DFT results

At the PBEsol+D3 level, h-MgO (space group P63/mmc) (at 2 GPa) shows an average volume per atom of 10.8 Å^3/atom. In the lab, MgO (Fm-3m) at ambient pressure shows a volume of 9.35 Å³/atom (300 K, diffraction).
According to rMS-RPBEl, LaYSn2 (space group P4/mmm) has an average volume per atom of 28.6 Å^3/atom.